At the r²SCAN level, Sr3O2F in Cmcm, No. 63 shows a volume of 22.8 Å³ per atom. According to r²SCAN, YbAg2Sn in Fm-3m has a volume of 21.1 Å³ per atom. At the r²SCAN level, Ta3Sb2S6 in P63/mcm, No. 193 shows a volume of 22.1 Å³ per atom. At the r²SCAN level, WNb2Ta3 in Imma, No. 74 shows a volume of 17.6 Å³ per atom. At the r²SCAN level, IrCoZr in Imma, No. 74 shows a volume of 15.5 Å³ per atom. At the r²SCAN+rVV10 level, Ca2BaCs3Cl9 in P-3m1, No. 164 shows a volume of 34.2 Å³ per atom. At the r²SCAN level, CaFeGe2 in P21/m shows a volume of 19.1 Å³ per atom. According to r²SCAN, Sr2RaO3 in P-3m1, No. 164 has a volume of 19.1 Å³ per atom. At the r²SCAN+rVV10 level, SrSnCl4 in I-4m2 shows a volume of 34.3 Å³ per atom. At the r²SCAN+U level, Am3Cr4LuO12 in Pm, No. 6 shows a volume of 11.3 Å³ per atom. According to r²SCAN, InZnHf2 in I4/mmm, No. 139 has a volume of 19.6 Å³ per atom. At the r²SCAN level, Sc2Ni9Sn in P4/mmm shows a volume of 12.4 Å³ per atom. At the r²SCAN+U level, TiIn2BaF8 in P2/m, No. 10 shows a volume of 18.4 Å³ per atom. According to r²SCAN+U+rVV10, WRb2Br4Cl2 in C2/m, No. 12 has a volume of 30.5 Å³ per atom. At the r²SCAN level, Co3CuS8 in R-3, No. 148 shows a volume of 14.5 Å³ per atom. According to r²SCAN, CsP4H7 in P1, No. 1 has a volume of 17.6 Å³ per atom. At the r²SCAN level, Am2ON in R-3m, No. 166 shows a volume of 15.9 Å³ per atom. At the r²SCAN level, SnRuNiMg in F-43m, No. 216 shows a volume of 14.9 Å³ per atom. At the r²SCAN level, LaAuGa in C2/m shows a volume of 23.5 Å³ per atom. According to r²SCAN, TiMg7 in Fm-3m, No. 225 has a volume of 21.8 Å³ per atom. According to r²SCAN, La2RuRh4B4 in Fmmm has a volume of 14.2 Å³ per atom. According to r²SCAN+rVV10, ScYSb2 in P4/mmm, No. 123 has a volume of 27.5 Å³ per atom. According to r²SCAN, Mn21Cr2C6 in P1, No. 1 has a volume of 10.6 Å³ per atom. According to r²SCAN, GaRhVLi in F-43m, No. 216 has a volume of 13.0 Å³ per atom. At the r²SCAN level, BiLi3O3 in P-1, No. 2 shows a volume of 12.4 Å³ per atom. Experimentally, it has a volume of 12.51 Å³/atom (diffraction). According to r²SCAN, Pt2MnMg in I4/mmm, No. 139 has a volume of 15.1 Å³ per atom. According to r²SCAN+U, Mn5MgO7F in R3m, No. 160 has a volume of 11.4 Å³ per atom. According to r²SCAN+rVV10, Fr2YCuCl6 in Fm-3m has a volume of 28.0 Å³ per atom. At the r²SCAN+rVV10 level, Ra5SiI5 in C2/m, No. 12 shows a volume of 49.8 Å³ per atom. At the r²SCAN level, FeCoNi2 in P4/mmm shows a volume of 10.9 Å³ per atom. According to r²SCAN, Ba2RhPt3Ga4 in P-4m2 has a volume of 20.7 Å³ per atom. According to r²SCAN, RhCaP in P21/c, No. 14 has a volume of 19.2 Å³ per atom.